DFT results

crystal	space group	case	functional	remark	result	observed
ordered Cd0.5Hg0.5Te	P-4m2	-	PBE	-	bulk elastic modulus 35 GPa	-
211 MAX phase Ta2AlC	-	-	r2SCAN	-	density of states within about 0.2 eV of the Fermi energy 0.314 states/eV per atom	-
Na	P63/mmc	-	PBEsol	doubtful	volume per atom 36 Å^3/atom	volume = 37.81 Å³/atom (5 K, diffraction)
ordered CoGa0.5Al0.5	P4/mmm	+1% uniaxial strain parallel to [110]	PBEsol	-	mean lateral strain ε_lat -0.257 %	-
Ag3PS3	R3c	-	PBEsol	-	harmonic mean of the directional hole effective masses 0.516 m_0	-
MoB4	Immm	under biaxial strain of +2% in the (001) plane	PET-MAD-S 1.6 (machine-learned potential)	-	strain energy 12.59 meV/atom; mean in-plane normal stress in the tension-positive convention 11.47 GPa	-
Ca2PbO4	Pbam	-	r2SCAN+D3(BJ)	-	harmonic mean of the directional hole effective masses 1.795 m_0	-
RuSi2	Fm-3m	in the unit cell of CoSi2	LDA	-	Fermi-level density of states 0.703 states/eV per atom	-
Cd7ZnS4Te4	R3m	+1% uniaxial strain along [0001]	PBE	-	volume per atom 30 Å^3/atom	-
TiReTe4	P-6m2	at 0.5 GPa	rVV10	-	length of lattice vector a 3.737 Å; c 13.51 Å; mass per unit volume 7.566 g/cc; mean nearest-neighbour distance 2.774 Å; ⟨dNN⟩ (Ti site, 6-fold coordination) 2.804 Å	-
Hf4ZrSe10	P-3m1	-0.8% biaxial strain in the (0001) plane	r2SCAN+D3(BJ)	-	volume per atom 25 Å^3/atom	-
Cs2TlNiF6	Fm-3m	P = 10 GPa	RPBE	-	net magnetic moment μ 0.1 Bohr magnetons per atom	-